DFT results

| formula | space group | case | method | remark | result | experiment |
|---|---|---|---|---|---|---|
| Sc3In2Ga3 | P-6m2 | - | r2SCAN | - | mean density of states in a window of roughly ±0.2 eV centred on EF 0.683 states/eV per atom | - |
| InAlPSb | R3m | constrained to the InGaPSb lattice | LDA | - | mean density of states in a window of roughly ±0.2 eV centred on EF 0.074 states/eV per atom | - |
| Cu2FeGeS4 | I-42m | +1.6% uniaxial strain along [001] | PBEsol | not the ground state | mean density of states in a window of roughly ±0.2 eV centred on EF 0.322 states/eV per atom; spin polarization ratio near the Fermi energy -64.37 %; largest local magnetic moment (spin contribution) 3.103 Bohr magnetons | unstrained Cu2FeGeS4 (I-42m): ordered moment = 3.5 μB (for Fe, 4.2 K, powder neutron diffraction) |
| B2 NiAl | - | at p = 1.5 GPa | LDA | - | mean density of states in a window of roughly ±0.2 eV centred on EF 0.393 states/eV per atom; Fermi velocity averaged over the Fermi surface 7.270 10⁵ m/s | - |